Computed values

Calculations on a neutral Si-site vacancy (site 7 of 14) in GeSi₇ in R3m (simulation box of 48 atoms) with DFT-r2SCAN (remark: doubtful: a label or description may not fit the structure that was computed) yield an average nearest-neighbor outward relaxation at the defect site of -0.576 Å. With DFT-PBEsol, we obtain for the VMo₄ (0 1 0) surface in C2/m (film 4.4 angstroms in thickness) a theoretical VBM–CBM gap of 0.00 eV. With DFT-r2SCAN, we obtain for beta-MgMoO4 in C2/m an E_onset (α = 10 μm⁻¹) of 4.394 eV, a power reflection coefficient at 589 nm of 12.48 %, a n at 589 nm of 2.093, an imaginary part of the refractive index at 589 nm of 0.000 and a n at 193 nm of 2.021. Experiment gives it a refractive index of 1.84 (powder, at 589 nm, greatest principal value, grain immersion in white light). With r²SCAN+rVV10, we obtain for Cr₂NbMoN₄ in P3m1 (remark: doubtful: a missing or small moment may come from starting with too little spin, or none) a DOS within ~0.4 eV of EF of 0.504 states/eV per atom. With DFT-PBEsol, we obtain for the (100) surface of Sc4CNO2 in I4/mmm (6.7 Å film) (remark: doubtful) an E_vac − EF of 2.50 eV. Calculations on V3Al in Fm-3m with DFT-r2SCAN yield a cell volume per atom of 13.7 A^3/atom. Calculations on Li incorporated on the Cr sublattice in TaCr₂ in Fd3̄m (25% Li-doped) with AM05 yield a DOS within ~0.4 eV of EF of 0.905 states/eV per atom. Calculations on the ScNbCo₂ (1 1 0) surface in P4/mmm (film 8.6 angstroms in thickness) with DFT-PBEsol yield a DOS within ~0.2 eV of EF of 0.942 states/eV per atom, a spin polarization near EF of 0.03 % and a maximum local spin moment of 0.149 μB. With MEAM (force field), we obtain for Mn2Fe2Co in R3m a Voigt–Reuss–Hill shear modulus of 47.78 GPa, a Young's modulus (Voigt–Reuss–Hill average) of 130.7 GPa, an elastic constant C11 of 249.4 GPa, an elastic constant C12 of 129.2 GPa, an elastic constant C13 of 114.1 GPa and an elastic constant C33 of 270.2 GPa. Calculations on Zn substituting for V in InVO4 in Cmcm (1 in 6) with B3LYP (remark: doubtful) yield a theoretical largest spacing between adjacent energy levels near the Fermi level of 1.596 eV. With DFT-PBEsol, we obtain for Ta incorporated on the Sc sublattice (4-fold site) in Sc₅Co₂Te in Fmmm (1 out of 20) a DOS within ~0.4 eV of EF of 0.947 states/eV per atom. Calculations on Fe incorporated on the Zn sublattice in pyrite-type ZnO₂ (25% Fe-doped) with DFT-HSE06 yield a theoretical largest spacing between adjacent energy levels near the Fermi level of 0.581 eV, a theoretical gap between the highest occupied and lowest unoccupied levels of 0.581 eV, a total spin magnetic moment of the cell of 0.000 μB and a maximum local spin moment of 2.760 μB. When ZnO2 (Pa-3) is measured, the band gap is 4.6 eV (nanostructure, optical absorption). Calculations on a neutral Zr-site vacancy (site 1 of 2) in Hf₂Zr₂NbS₁₀ in P3m1 (vs. pure elements, 45 atoms/cell) with rVV10 (remark: doubtful: the cells may differ in a second way, such as a distortion that only some of them made, so their differences needn't come from the stated change) yield an E_form of 7.40 eV. With DFT-r2SCAN, we obtain for the Nb₂PdSi₂ (1 0 1) surface in P4/mbm (film 12.7 angstroms in thickness) a DOS within ~0.2 eV of EF of 0.574 states/eV per atom. Calculations on the Au₂Sb (112̄0) surface in P6₃/mmc (film 6.2 angstroms in thickness) with DFT-PBEsol yield a surface energy γ of 0.87 J/m². Calculations on Cd incorporated on the Ga sublattice in HfZn₃Ga₃ in R3̄m (1 out of 12) with DFT-r2SCAN yield a substitutional energy of 0.81 eV.